Computed values

compound & symmetry & functional & remark & ΔE_f [eV per atom] & experimental value \\
\hline
BaPb₂Bi₂ & P3̄m1 & GGA-PBE & - & -0.3 & - \\
Ga2PSb & R3m & PET-OMat-S (machine-learned potential) & - & -0.2 & - \\
SiO2 & P6322 & r2SCAN+D3(BJ) & - & -3.0 & SiO2 (P3221): formation enthalpy -910.6 kJ/mol (298.15 K, CODATA key value) \\
marcasite iron ditelluride & - & r2SCAN meta-GGA & doubtful: it includes the strain energy of another functional's geometry & -0.1 & formation enthalpy -17.3 kcal/mol (ε, 298 K) \\
TaAl₅ & P6₃22 & GGA-PBEsol & doubtful: it includes the strain energy of another functional's geometry & -0.2 & - \\
Cd₃HgZn₂Se₆ & Cm & r2SCAN meta-GGA & - & -0.7 & - \\
In₄TeSeS₂ & P3m1 & MACE-MPA-0+D3(BJ) (machine-learned potential) & - & -0.5 & - \\
ScIn₂AlO₆ & Cm & MACE-MPA-0 (machine-learned potential) & - & -2.5 & - \\
BaSnSe2Te & R3m & DFT-LDA & doubtful: it includes the strain energy of another functional's geometry & -0.8 & - \\
VSnS4 & P-3m1 & r2SCAN+rVV10 & doubtful: it includes the strain energy of another functional's geometry & -0.8 & - \\
ZrSi5C5Sn & Cm & GGA-PBE & doubtful: it includes the strain energy of another functional's geometry & 0.1 & - \\
NbWO₅ & I4mm & r2SCAN meta-GGA & - & -2.4 & - \\
Sn₂Si₃Ge₅ & R3m & GGA-PBE & - & 0.1 & - \\
Pt₃NiGeSi₃ & Pm & MACE-MPA-0 (machine-learned potential) & - & -0.6 & - \\
TaZr₂TiSi₈ & Amm2 & GGA-PBEsol & - & -0.6 & - \\
Y2In3N5 & Immm & PET-MAD-S 1.6 (machine-learned potential) & - & -0.8 & - \\